DFT results

compound & symmetry & case & method & result & lab value \\
\hline
SnGe4SiN8 & F-43m & neutral Ge-on-N antisite (next to 3 Ge and 1 Si), 28-atom cell, from the pure elements & r2SCAN & defect formation energy 6.04 eV & - \\
ordered LaNi2Ge0.5Si1.5 & P-4m2, tetragonal & neutral V(La) center, 30-atom cell, from the pure elements & r2SCAN & defect formation energy 4.69 eV & - \\
ordered Sr0.75Ca0.25HfO3 & Pm, monoclinic & Ti(Hf) center (site 2 of 2), 1 in 8 & r²SCANh & calculated widest gap near the Fermi level 4.568 eV; calculated gap between filled and empty levels 4.568 eV & - \\
Sr3V2O8 & R-3m, rhombohedral & Hf(V) center, 1 in 4 & PBEsol & calculated widest gap near the Fermi level 3.260 eV; calculated gap between filled and empty levels 0.068 eV & undoped Sr3V2O8 (R-3m): band gap 3.75 eV (powder, UV-vis diffuse reflectance) \\
Ca4Ag2InGa & R-3m & (11-20) surface, 10.4 Å film & LDA & work function 2.57 eV & - \\
FePt5Zn4 & P4/mmm, tetragonal & - & PBEsol+SOC & density of states within about 0.2 eV of the Fermi level 0.392 states/eV per atom; largest spin moment on one atom 3.008 μB; largest orbital moment on one atom, in size 0.078 μB & - \\
FrK2H3 & P-3m1 & - & HSE06 & energy of formation -0.16 eV/atom & - \\
Sr3AsBi & Pmmn, orthorhombic & - & r²SCAN-L & mean electron mass 0.15 m_e & - \\
GdNbO4 & I41/a & (001) surface, 8.3 Å film & PBEsol & net moment 1.17 μB/atom & - \\
HgGeSb2 & I-42d, tetragonal & Al(Ge) center, 1 in 10 & PBEsol & substitution energy -0.31 eV & - \\
(100) ordered GaP0.2As0.8 surface & I-4m2, tetragonal & 7.9 Å film & r²SCAN+D3(BJ) & ionization energy 5.24 eV & - \\
Bi3SbS2Se4 & Pm & - & PET-OMat-S+D3(BJ) (machine-learned potential) & shear modulus (Hill average) 17.87 GPa; Young's modulus (Hill average) 45.85 GPa; highest zone-centre vibration of the computed cell 243.7 cm⁻¹; energy of mixing from Sb2SSe2 and Bi2SSe2 in the R3m structure 1.697 meV/atom; Poisson's ratio (Hill average) 0.283 & - \\
H6AlO4I & C2/c & Te substituting for I, 1 in 4 & HSE06 & lattice constant a 9.585 Å; lattice constant b 13.79 Å; lattice constant c 5.221 Å; mean distance from the doped site to its 6 nearest neighbours 2.648 Å; change in volume per atom -0.621 % & - \\
(110) Y3Ag2Al surface & P4/mmm, tetragonal & 7.5 Å film & PBEsol & work function 3.47 eV & - \\
(100) BaRhPdSb2 surface & P4/nmm, tetragonal & 4.7 Å film & r²SCAN+D3(BJ)+SOC & density of states within about 0.2 eV of the Fermi level 0.526 states/eV per atom & - \\
(001) Ca2SiO4 surface & C2/c, monoclinic & 11.9 Å film & MVS & calculated band gap 5.08 eV & - \\
Mg14ZrNi & P-6m2, hexagonal & neutral V(Mg) center (next to 12 Mg), 32-atom cell & LDA & density of states within about 0.4 eV of the Fermi level 0.555 states/eV per atom & - \\
CuPtSb & F-43m & (110) surface, 6.4 Å film & r2SCAN & mean distance to the nearest neighbour 2.560 Å; distance between the film's outermost nuclei 4.570 Å; shortest distance between two atoms 2.519 Å & - \\
ordered InTe0.5Se0.5 & P-3m1, trigonal & atomically thin sheet, 1 layer & r²SCAN+rVV10 & mean electron mass 0.19 m_e & - \\
CsMo3S3 & P63/m & (0001) surface, 4.4 Å film & PBEsol & electron affinity 3.90 eV & - \\
(110) HfTi4MoN6 surface & C2/m, monoclinic & 8.6 Å film & SOGGA & density of states within about 0.2 eV of the Fermi level 0.447 states/eV per atom & - \\
CaZn3F8 & Cm & neutral F vacancy (site 5 of 8), 36-atom cell, from the pure elements & SevenNet-l3i5 (machine-learned potential) & defect formation energy 4.11 eV & - \\
Mg2ScPd & Cmcm & Ta substituting for Sc, 1 in 6 & MS-PBEl & density of states within about 0.4 eV of the Fermi level 0.660 states/eV per atom & - \\
Pt3Au & Pmmm & neutral Pt vacancy (next to 2 Au and 10 Pt), 32-atom cell & PBEsol & density of states within about 0.4 eV of the Fermi level 1.183 states/eV per atom & - \\